DFT results

With DFT-PBEsol, we obtain for AlB2-type MnB2 (P6/mmm) (-0.75% uniaxial strain along [1-100]) a volume of 7.4 Å³ per atom. In the lab, unstrained MnB2 (P6/mmm) shows a volume of 7.92 Å³/atom (diffraction).
Calculations on HgMg3Te2Se2 (No. 38) with DFT (LDA) yield a longitudinal speed of sound in a polycrystal of 3.603 km/s, a transverse speed of sound in a polycrystal of 1.672 km/s and an elastic Debye temperature of 182.4 K.
With DFT-PBEsol, we obtain for WP4 (No. 12) a lowest optical phonon at the zone centre (negative if imaginary) of 177.8 cm⁻¹.
Calculations on ScRhAu2 (P4/mmm) (-1.5% uniaxial strain along [110]) with MS2 yield a volume of 16.2 Å³ per atom.